Formula & Symmetry & Case & lab value & Theory & Remark & Result \\
\hline
ZnPbH6 & R-3m & - & - & RPA@r²SCAN & - & E_form 0.7 eV atom⁻¹ \\
HfWCSi & R3m & - & - & DFT (LDA) & - & E_form -0.4 eV atom⁻¹ \\
Al₄Co₅Ti & #123 & - & - & SevenNet-l3i5 (machine-learned potential) & - & B_0 169 GPa \\
ZnTl₂F₄ & #139 & - & - & hybrid DFT (HSE06) & - & calculated band gap E_g 4.9 eV \\
Co2Pt5Ge3Si5 & R3m & - & - & PET-OMat-S (machine-learned potential) & - & E_form -0.1 eV atom⁻¹ \\
Hf₃Ge₂ & #127 & pressurized to 7.5 GPa & - & hybrid DFT (HSE06) & - & cell volume per atom 18 Å3/atom \\
D019 Co₃W & - & AFM stacking of FM (0001) layers & - & TM & - & electronic density of states near the Fermi level (within about 0.2 eV) 0.965 states/eV per atom; max. atomic spin moment m_s 0.090 Bohr magnetons \\
FeTe & P63/mmc & - & volume 17.67 Å³/atom (diffraction) & OFR2 & - & cell volume per atom 18 Å3/atom \\
monoclinic Ga2S3 & Cc & - & band gap 3.2 eV & DFT-PBEsol & - & calculated minimum direct band gap 1.643 eV \\
gamma-Ta₂Ba₄O₉ & #176 & +2.4% [11̄00] uniaxial strain & unstrained Ta2Ba4O9 (P63/m): volume 17.83 Å³/atom (diffraction) & hybrid DFT (HSE06) & - & cell volume per atom 18 Å3/atom \\
Sn₂NbS₃Te₂Se & #8 & - & - & HSE06+D3(BJ) & - & calculated band gap E_g 0.0 eV \\
BiF₃ & #194 & pressurized to 5 GPa & - & DFT (r2SCAN) & - & median photon energy of the optical transitions 8.505 eV \\
NiCoFe₂B₄ & #38 & (010)-plane biaxial strain: +1% & - & DFT-PBEsol & - & lattice parameter a 6.073 Å; lattice parameter b 2.796 Å; lattice parameter c 7.300 Å; density 7.303 g cm⁻³; mean distance to the closest neighbouring atom 1.968 Å; minimum first-shell coordination distance d_min of B 1.840 Å \\
CSi7 & I-42m & - & - & DFT-PBEsol & - & lowest Γ-point phonon frequency excluding acoustic modes (imaginary reported as negative) 156.6 cm^-1 \\
Al₄Ni₂CuMn & #123 & - & - & MACE-MPA-0 (machine-learned potential) & - & B_0 124 GPa \\
CuBS₂ & #4 & +0.75% [001] uniaxial strain & - & DFT-PBEsol & - & cell volume per atom 15 Å3/atom \\
MoTa₄Si₃C₈ & #156 & - & - & mBEEF & - & cell volume per atom 12 Å3/atom \\
Co₃Fe₂ & #166 & - & - & MVS & - & electronic density of states near the Fermi level (within about 0.2 eV) 0.667 states/eV per atom; spin polarisation in the vicinity of the Fermi level -62.96 %; max. atomic spin moment m_s 2.965 Bohr magnetons \\
Co₂Ru₃ & #139 & -2.4% [001] uniaxial strain & - & DFT-PBEsol & - & cell volume per atom 12 Å3/atom \\
Nb₂WTaSi₄Sb₄ & #107 & - & - & PET-OMat-S (machine-learned potential) & - & single-crystal elastic constant C44 97.69 GPa; ν_H 0.236; polycrystalline longitudinal sound velocity 5.289 km s⁻¹; isotropic aggregate V_S 3.107 km s⁻¹; Debye temperature from elastic wave velocities 389.1 K \\
Mn3Pt5 & P4/mmm & - & - & DFT-PBEsol & not the ground state & B_0 201 GPa \\
Pd₃Te₈ & #148 & pressurized to 8 GPa & - & DFT (r2SCAN) & - & cell volume per atom 23 Å3/atom \\
Pb2ScBiO6 & R-3 & -0.75% uniaxial strain along [0001] & - & hybrid DFT (HSE06) & - & CBM effective mass 0.53 m0 \\
C₂H₄N₂NiSe₄ & #14 & - & - & N12 & doubtful & orientationally averaged effective hole mass (harmonic average) 3.768 m0 \\